First-principles data

[MACE-MPA-0 (machine-learned potential)] AlGaTi (space group P4/nmm): formation energy from the elements = -0.36 eV atom⁻¹
[DFT (r2SCAN)] Be₂CdTe₆Zn₃ (space group P1): longitudinal sound velocity vl (polycrystalline) = 3.958 km/s, transverse acoustic velocity vT in polycrystalline form = 2.207 km/s, Debye temperature from elastic wave velocities = 242.7 K
[SCAN] Cu₂Pt (space group Fd-3m) (remark: doubtful: it includes the strain energy of another functional's geometry): formation energy from the elements = -0.05 eV atom⁻¹
[DFT (r2SCAN)] In₂Pd₃ (space group I4/mmm): lowest Γ-point phonon frequency excluding acoustic modes (imaginary reported as negative) = 83.18 cm-1
[r2SCAN+rVV10] Al₄CdY (space group Immm) (remark: doubtful: it includes the strain energy of another functional's geometry): formation energy from the elements = -0.20 eV atom⁻¹
[rVV10] ZnIn2GeO6 (space group P-3m1): C44 = 5.88 GPa, ν (Hill average) = 0.430
[DSH] Ag₃Rb₃Sb₂ (space group R-3m): computed bandgap = 2.13 eV
[SOGGA] Ca₃N₂ (space group P-3m1), +2.4% biaxial strain in the (10-10) plane: cell volume per atom = 17.2 A^3/atom
[r2SCAN+SOC] CdHg2ZnTe4 (space group Pm) (remark: doubtful: it includes the strain energy of another functional's geometry): E_mix (ref. Cd₃ZnTe₄ and Hg₃ZnTe₄, both Pm) = 2.488 meV per atom
[vdW-DF-C09] TiIr (space group Cmmm), +1.5% biaxial strain in the (001) plane: D(E) averaged from about 0.2 eV below to about 0.2 eV above EF = 0.787 states/eV per atom, average Fermi velocity = 3.596 10⁵ m/s, ΔE vs. the undeformed cell = 9.260 meV per atom, ⟨σ∥⟩ (tension positive) = 6.771 GPa
[DFT (PBEsol)] rock-salt AsSc: ν (Hill average) = 0.247, longitudinal sound velocity vl (polycrystalline) = 5.784 km/s, transverse acoustic velocity vT in polycrystalline form = 3.353 km/s, Debye temperature from elastic wave velocities = 409.0 K
[PBEsol+DMFT] half-Heusler CoMnTe, +3% uniaxial strain along [111], other dimensions held: largest persistent d-electron local moment in the paramagnet = 3.750 Bohr magnetons, maximum equal-time d-shell moment = 3.859 Bohr magnetons
[MACE-MPA-0 (machine-learned potential)] Zr3TiP2Se4 (space group Pm) (remark: doubtful: it includes the strain energy of another functional's geometry): formation energy from the elements = -1.31 eV atom⁻¹
[MACE-MPA-0 (machine-learned potential)] ScTiNi4 (space group F-43m): Voigt–Reuss–Hill shear modulus = 67.87 GPa, VRH-averaged elastic modulus E = 179.6 GPa, C11 = 235.6 GPa, C12 = 136.5 GPa, C44 = 83.78 GPa, ν (Hill average) = 0.323
[hybrid DFT (HSE06)] KS₂Y (space group R-3m), +2% biaxial strain in the (11-20) plane: computed bandgap = 3.30 eV; vs expt.: KS2Y (R-3m): optical gap = 4.01 eV (at room temperature, from photoluminescence excitation spectra, on an Eu-doped single crystal)
[optPBE-vdW] BaAg3Sn (space group Fmm2): D(E) averaged from about 0.4 eV below to about 0.4 eV above EF = 0.455 states/eV per atom
[hybrid DFT (HSE06)] C₃Si₂Ti (space group P6₃mc): computed bandgap = 1.85 eV
[HSE12s] AgGa₂La (space group R-3m): cell volume per atom = 22.9 A^3/atom
[DFT (r2SCAN)] AlRu (space group P2/m): D(E) averaged from about 0.4 eV below to about 0.4 eV above EF = 0.740 states/eV per atom
[DFT (r2SCAN)] SrCa3Au2Sb2 (space group P-4m2): mh* (harmonic average over directions) = 0.101 m0, highest zone-center phonon frequency of the computed cell = 212.7 cm-1, E_mix (ref. Sr₂AuSb and Ca₂AuSb, both Fm-3m) = 9.259 meV per atom
[DFT (r2SCAN)] AsIn₂Sb (space group Pmm2): cell volume per atom = 31.8 A^3/atom
[SCAN+rVV10] Hf2SSe2Te (space group P3m1): computed bandgap = 0.00 eV
[HSE06+BSE] BaMgO₂ (space group Pnma): n_BSE(589 nm) = 2.030
[optB88-vdW] AlCu₂Ta (space group Fm-3m): cell volume per atom = 14.3 A^3/atom
[WC] CSiW₂ (space group Pmm2): cell volume per atom = 13.0 A^3/atom
[DFT (PBEsol)] Sr3Se2Te (space group P-3m1): Debye temperature from elastic wave velocities = 245.3 K
[DFT (PBEsol)] P₃PbSbSn₂Zn (space group P1), +1% biaxial strain in the (100) plane: lowest Γ-point phonon frequency excluding acoustic modes (imaginary reported as negative) = 50.19 cm-1
[DFT (LDA)] CuHf₂W (space group P4/mmm): D(E) averaged from about 0.2 eV below to about 0.2 eV above EF = 0.837 states/eV per atom, average Fermi velocity = 4.188 10⁵ m/s
[MACE-MPA-0 (machine-learned potential)] CdMgSr₁₀ (space group I4/mmm): Voigt–Reuss–Hill shear modulus = 8.73 GPa, VRH-averaged elastic modulus E = 21.80 GPa, C11 = 22.41 GPa, C12 = 9.37 GPa, C13 = 11.13 GPa, C33 = 22.50 GPa
[AM05] PdV (space group Pmma), -0.75% uniaxial strain along [100]: D(E) averaged from about 0.2 eV below to about 0.2 eV above EF = 1.210 states/eV per atom, average Fermi velocity = 2.735 10⁵ m/s, ΔE vs. the undeformed cell = 0.722 meV per atom, uniaxial tensile stress (negative in compression) = -2.270 GPa
[PET-MAD-S 1.6+D3(BJ) (machine-learned potential)] rhombohedral Ca3SiO5 (space group R3m), -0.5% uniaxial strain along [0001]: cell volume per atom = 13.4 A^3/atom; vs expt.: unstrained Ca3SiO5 (R3m): volume = 13.10 Å³/atom (diffraction)
[DFT (r2SCAN)] Ca₂PdSn (space group P4/mmm): cell volume per atom = 24.7 A^3/atom